| Crystal | Symmetry | Case | Functional | Remark | Result | expt. |
|---|---|---|---|---|---|---|
| Fe7Si4O16 | P21/c | - | r²SCAN+U | - | mass density 4.25 g cm⁻³; energy relative to competing phases 19 meV per atom | - |
| La2PdCu5 | P21/m | (21-1)-oriented surface | DFT-r2SCAN | - | work function 3.33 eV | - |
| BaBeSiO4 | Cm | - | DFT-r2SCAN | - | static relative permittivity 9.1 | - |
| IrS4 | P21/c | - | DFT-r2SCAN | - | cell volume per atom 20.0 Å3/atom | - |
| Ta3AlC | Cmcm | (011) surface | DFT-r2SCAN | - | γ_surf 2.77 J/m² | - |
| GeO2 | P-31m | - | DFT-HSE06 | - | calculated bandgap 3.13 eV | GeO2 (rutile, P42/mnm): band gap 4.68 eV (10 K, optical absorption) |
| CaRhAs2 | Cmcm | - | DFT-r2SCAN | - | heat of formation -0.85 eV/atom | - |
| DyNiRh | Imma | - | DFT-r2SCAN | - | heat of formation -0.65 eV/atom | - |
| monoclinic NaSbS2 | - | - | DFT-r2SCAN | - | shear modulus G 16 GPa; E-modulus 40 GPa | - |
| CoBe3 | I4/mmm | - | DFT-r2SCAN | - | minimum anti-site pair energy 1.84 eV | - |
| MnBr2 | P-3m1 | - | r²SCAN+rVV10 | - | heat of formation -1.22 eV/atom | formation enthalpy -92 kcal/mol (298 K, from Mn(s) and liquid Br2, evaluated from literature data) |
| In3SbTe3 | Cm | (010)-oriented surface | r²SCAN+rVV10 | - | γ_surf 0.44 J/m² | - |
| Y5Ga2Sb2 | Cmce | (100)-oriented surface | DFT-r2SCAN | - | γ_surf 0.71 J/m² | - |
| V4GaC2 | P63/mmc | compare: mixture | BEEF-vdW | - | energy of formation ΔE_f at the BEEF-vdW level -0.473 eV/atom; σ(ΔE_f) over the BEEF-vdW ensemble 0.140 eV/atom; ensemble error estimate for the energy with respect to the mixture of competing phases 4 meV per atom; proportion of ensemble members predicting it to be more stable than the competing-phase mixture 33 % | - |
| ZnBe3Te4 | I-42m | (102)-oriented surface | r²SCAN+rVV10 | - | γ_surf 0.53 J/m² | - |
| L11 NiCu | R-3m | (01-12) surface | DFT-r2SCAN | on (01−12), next to Ni | kinetic barrier to dissociative adsorption of NH3 gas with the r2SCAN meta-GGA 0.16 eV; dissociation barrier of adsorbed NH3 (r2SCAN) 0.99 eV; transition-state energy E_TS for dissociative adsorption of NH3 (r²SCAN) 0.16 eV | - |
| Ti53PdC27N27 | P1 | - | DFT-r2SCAN | - | heat of formation -1.44 eV/atom | - |
| GeSiON2 | Cm | - | DFT-HSE06 | - | calculated smallest direct band-gap energy E_g,dir 5.26 eV; calculated E_g (with SOC) 5.26 eV | - |
| Cu2SiS3 | Imm2 | - | r²SCAN+rVV10 | - | bulk modulus K 93 GPa | - |
| scheelite LuVO4 | - | - | DFT-r2SCAN | - | mass density 7.05 g cm⁻³; energy relative to competing phases 20 meV per atom; cohesive energy 6.59 eV/atom | LuVO4 (zircon-type, I41/amd): density 6.266 g/cm³ (single crystal, 296 K, X-ray density, single-crystal X-ray diffraction) |
| ZrInSn | Cmcm | - | DFT-r2SCAN | - | bulk modulus K 90 GPa | - |
| Na3CuCl4 | Pmn21 | - | DFT-HSE06 | - | calculated smallest direct band-gap energy E_g,dir 3.74 eV | - |
| Gd7FeSc8O16 | R-3m | - | DFT-r2SCAN | - | heat of formation -2.91 eV/atom | - |
| CaGaP | Pnma | (001)-oriented surface | DFT-r2SCAN | - | γ_surf 0.76 J/m² | - |
| Na2MgBr4 | Pbam | - | r²SCAN+rVV10 | - | heat of formation -1.74 eV/atom | - |
| Sr2MgTeO6 | C2/m | - | DFT-HSE06 | - | heat of formation -2.36 eV/atom | - |
| LaZn4Ga3 | P4/mmm | - | r²SCAN+rVV10 | - | bulk modulus K 81 GPa | - |
| Y2Te3 | Fddd | no spin | r²SCAN+rVV10 | - | heat of formation -1.69 eV/atom | - |
| NbSe4 | P4/mcc | - | DFT-r2SCAN | - | heat of formation -0.60 eV/atom | - |
| MgRhSn4 | I4/mcm | - | DFT-r2SCAN | - | shear modulus G 24 GPa; E-modulus 65 GPa | - |
| La6P5 | C2/m | - | r²SCAN+rVV10 | the magnetic order is undecided | net magnetic moment μ 0.10 μB per atom | - |
| AgGe3S8F48 | C2/m | - | r²SCAN+rVV10 | - | heat of formation -1.95 eV/atom | - |